DFT results

RbKAuAs in Ama2
functional: DFT-PBEsol
atomic volume: 30 Å3/atom

YIn$_{3}$Ir$_{4}$O$_{14}$ in R-3m
functional: DFT-PBEsol
atomic volume: 11 Å3/atom

chalcopyrite silver gallium selenide
functional: DFT (LDA)
atomic volume: 24 Å3/atom
measured: volume = 24.42 Å³/atom (diffraction)

Cu4Al4S4Te3Se in Pm
functional: DFT-HSE06
atomic volume: 22 Å3/atom

In$_{3}$GaSbAs$_{3}$ in Pm
functional: PET-MAD-S 1.6 (machine-learned potential)
atomic volume: 29 Å3/atom

Ti$_{5}$Sb$_{3}$ in I4/mcm
functional: DFT-r2SCAN
atomic volume: 19 Å3/atom
measured: Ti5Sb3 (Pnma): volume = 19.00 Å³/atom (diffraction)

CaMg5ZnCu in Imm2
functional: DFT (LDA)
atomic volume: 21 Å3/atom

Ta$_{2}$Ni$_{2}$GeSi in Pmc2$_{1}$
functional: SevenNet-0 (machine-learned potential)
atomic volume: 14 Å3/atom